Simulation summary

formula	space group	system	theory	remark	result	observed
YPt₂Al	P6₃/mmc	-	PET-MAD-S 1.6 (machine-learned potential)	-	Voigt–Reuss–Hill shear modulus 54.32 GPa; VRH-averaged elastic modulus E 141.3 GPa; elastic stiffness coefficient c11 214.7 GPa; elastic stiffness coefficient c12 104.3 GPa; elastic stiffness coefficient c13 73.90 GPa; elastic stiffness coefficient c33 153.1 GPa	-
rubidium niobate (RbNbO₃)	R3m	cell parameters taken from KNbO₃	r²SCAN	-	Voigt–Reuss–Hill shear modulus 54.04 GPa; VRH-averaged elastic modulus E 144.5 GPa; elastic stiffness coefficient c11 273.4 GPa; elastic stiffness coefficient c12 103.7 GPa; elastic stiffness coefficient c13 75.13 GPa	-
Pb₆SnO₈	Fm-3m	-	PBEsol	-	Voigt–Reuss–Hill shear modulus 40.79 GPa; VRH-averaged elastic modulus E 107.0 GPa; elastic stiffness coefficient c11 164.8 GPa; elastic stiffness coefficient c12 59.39 GPa; elastic stiffness coefficient c44 34.33 GPa; ν_VRH 0.311	-
aluminum (Al)	R-3m	-	PET-OMAD-S (machine-learned potential)	-	Voigt–Reuss–Hill shear modulus 32.19 GPa; VRH-averaged elastic modulus E 84.95 GPa; elastic stiffness coefficient c11 131.7 GPa; elastic stiffness coefficient c12 55.52 GPa; elastic stiffness coefficient c13 49.92 GPa; elastic stiffness coefficient c33 132.3 GPa	Al (Fm-3m): Young's modulus = 71 GPa (350 K); Al (fcc, Fm-3m): shear modulus = 25 GPa (298 K)
LiBi₂NbO₆	R3	-	PBEsol	-	Voigt–Reuss–Hill shear modulus 30.16 GPa; VRH-averaged elastic modulus E 78.55 GPa; elastic stiffness coefficient c11 149.0 GPa; elastic stiffness coefficient c12 85.85 GPa; elastic stiffness coefficient c13 24.38 GPa	-
tin dioxide (SnO₂)	I-42d	-	r²SCAN	-	Voigt–Reuss–Hill shear modulus 5.84 GPa; VRH-averaged elastic modulus E 15.28 GPa; elastic stiffness coefficient c11 33.82 GPa; elastic stiffness coefficient c12 0.84 GPa; elastic stiffness coefficient c13 10.53 GPa	SnO2 (P42/mnm): shear modulus = 101.7 GPa, Young's modulus = 263 GPa (298 K)
SnTeSe₄	C2/m	-	LDA	doubtful: it relaxed to a cell whose proportions differ from the given one's by over 8%	Voigt–Reuss–Hill shear modulus 17.38 GPa; VRH-averaged elastic modulus E 46.68 GPa; ν_VRH 0.343	-
Sr₂LuFeO₆	Fm-3m	-	r²SCAN	-	Voigt–Reuss–Hill shear modulus 84.28 GPa; VRH-averaged elastic modulus E 215.3 GPa; elastic stiffness coefficient c11 310.6 GPa; elastic stiffness coefficient c12 86.34 GPa; elastic stiffness coefficient c44 69.52 GPa; maximum site-projected spin moment 2.567 μB	-
ZrW₂MoC₄	C2/m	-	MACE-MPA-0 (machine-learned potential)	-	Voigt–Reuss–Hill shear modulus 143.0 GPa; VRH-averaged elastic modulus E 367.1 GPa; ν_VRH 0.284; longitudinal acoustic velocity (polycrystalline average) 6.468 km/s; aggregate shear-wave velocity V_S 3.554 km/s; θ_D from the mean sound velocity 529.5 K	-
Ag2InGaO4	P-3m1	-	r²SCAN	-	Voigt–Reuss–Hill shear modulus 34.85 GPa; VRH-averaged elastic modulus E 96.52 GPa; elastic stiffness coefficient c11 200.7 GPa; elastic stiffness coefficient c12 89.73 GPa; elastic stiffness coefficient c13 85.31 GPa	-
Ti₂Co₄ZnAl	P4/mmm	-	MACE-MPA-0 (machine-learned potential)	-	Voigt–Reuss–Hill shear modulus 74.38 GPa; VRH-averaged elastic modulus E 195.9 GPa; elastic stiffness coefficient c11 288.7 GPa; elastic stiffness coefficient c12 100.2 GPa; elastic stiffness coefficient c13 156.4 GPa; elastic stiffness coefficient c33 205.6 GPa	-
ordered Ga₀.₅Al₀.₅P	C2/m	-	GFN1-xTB (tight binding)	-	Voigt–Reuss–Hill shear modulus 28.76 GPa; VRH-averaged elastic modulus E 73.81 GPa; ν_VRH 0.283; Vickers hardness (empirical model) 4.343 GPa; longitudinal acoustic velocity (polycrystalline average) 5.775 km/s; aggregate shear-wave velocity V_S 3.176 km/s	-
Zr₂Mn₆B	Fm-3m	-	SevenNet-0 (machine-learned potential)	-	Voigt–Reuss–Hill shear modulus 40.06 GPa; VRH-averaged elastic modulus E 111.1 GPa; elastic stiffness coefficient c11 193.9 GPa; elastic stiffness coefficient c12 147.2 GPa; elastic stiffness coefficient c44 57.49 GPa; ν_VRH 0.386	-
Sc₂Ir₁₁AuIn₂	I4/mmm	-	PET-OMat-S (machine-learned potential)	-	Voigt–Reuss–Hill shear modulus 96.08 GPa; VRH-averaged elastic modulus E 251.4 GPa; elastic stiffness coefficient c11 369.6 GPa; elastic stiffness coefficient c12 102.4 GPa; elastic stiffness coefficient c13 182.7 GPa; elastic stiffness coefficient c33 290.2 GPa	-
Zn₂SnAs₃	Cm	atomic ordering with Cm symmetry	MACE-MPA-0 (machine-learned potential)	-	Voigt–Reuss–Hill shear modulus 18.89 GPa; VRH-averaged elastic modulus E 50.47 GPa; highest zone-center phonon frequency of the computed cell 228.1 cm⁻¹; energy relative to the ordered Cc structure 17.46 meV/atom; ν_VRH 0.336; longitudinal acoustic velocity (polycrystalline average) 3.853 km/s	-
Ru3Pt2Ni	P3m1	-	SevenNet-l3i5 (machine-learned potential)	-	Voigt–Reuss–Hill shear modulus 68.36 GPa; VRH-averaged elastic modulus E 189.0 GPa; elastic stiffness coefficient c11 362.2 GPa; elastic stiffness coefficient c12 229.5 GPa; elastic stiffness coefficient c13 206.1 GPa; elastic stiffness coefficient c33 402.9 GPa	-
Rb₂CdPb	Cmcm	cell parameters taken from Cs₂CdPb	PET-MAD-S 1.6 (machine-learned potential)	-	Voigt–Reuss–Hill shear modulus 3.47 GPa; VRH-averaged elastic modulus E 8.97 GPa; ν_VRH 0.291; longitudinal acoustic velocity (polycrystalline average) 1.686 km/s; aggregate shear-wave velocity V_S 0.915 km/s; θ_D from the mean sound velocity 83.02 K	-
Ni₅Si	P-62m	-	PET-OMat-S (machine-learned potential)	-	Voigt–Reuss–Hill shear modulus 61.02 GPa; VRH-averaged elastic modulus E 166.9 GPa; elastic stiffness coefficient c11 301.9 GPa; elastic stiffness coefficient c12 190.3 GPa; elastic stiffness coefficient c13 137.1 GPa; elastic stiffness coefficient c33 361.0 GPa	-
Cu₂SiSe₃	Cm	atomic ordering with Cm symmetry	PET-OMat-S (machine-learned potential)	-	Voigt–Reuss–Hill shear modulus 15.46 GPa; VRH-averaged elastic modulus E 42.55 GPa; highest zone-center phonon frequency of the computed cell 391.5 cm⁻¹; energy relative to the ordered Cc structure 91.07 meV/atom; ν_VRH 0.377; longitudinal acoustic velocity (polycrystalline average) 3.941 km/s	-
LGSe (LiGaSe₂)	P-4m2	-	PBEsol+D3(BJ)	-	Voigt–Reuss–Hill shear modulus 16.24 GPa; VRH-averaged elastic modulus E 43.61 GPa; elastic stiffness coefficient c11 96.61 GPa; elastic stiffness coefficient c12 16.15 GPa; elastic stiffness coefficient c13 33.35 GPa	-
Ir2Ni2Ge3Si	Pm	-	PET-OMat-S (machine-learned potential)	-	Voigt–Reuss–Hill shear modulus 68.74 GPa; VRH-averaged elastic modulus E 179.2 GPa; ν_VRH 0.304; longitudinal acoustic velocity (polycrystalline average) 4.804 km/s; aggregate shear-wave velocity V_S 2.551 km/s; θ_D from the mean sound velocity 346.5 K	-
MoPtSe2Te2	P-3m1	-	rVV10	-	Voigt–Reuss–Hill shear modulus 22.81 GPa; VRH-averaged elastic modulus E 57.78 GPa; elastic stiffness coefficient c11 118.2 GPa; elastic stiffness coefficient c12 32.06 GPa; elastic stiffness coefficient c13 30.39 GPa; elastic stiffness coefficient c33 32.08 GPa	-
magnesium silicon nitride (MgSiN₂)	Cm	-	PBEsol	-	Voigt–Reuss–Hill shear modulus 95.14 GPa; VRH-averaged elastic modulus E 242.3 GPa; ν_VRH 0.273; longitudinal acoustic velocity (polycrystalline average) 9.876 km/s; aggregate shear-wave velocity V_S 5.517 km/s	MgSiN2 (Pna21): shear modulus = 113 GPa (powder), Young's modulus = 281 GPa (ceramic), Poisson's ratio = 0.237 (ceramic), longitudinal speed of sound = 10.33 km/s (polycrystal), transverse speed of sound = 5.99 km/s (polycrystal)
Co₄NiPd₃	R-3m	-	EAM (force field)	-	Voigt–Reuss–Hill shear modulus 59.12 GPa; VRH-averaged elastic modulus E 159.4 GPa; elastic stiffness coefficient c11 273.6 GPa; elastic stiffness coefficient c12 134.1 GPa; elastic stiffness coefficient c13 116.0 GPa; elastic stiffness coefficient c33 291.5 GPa	-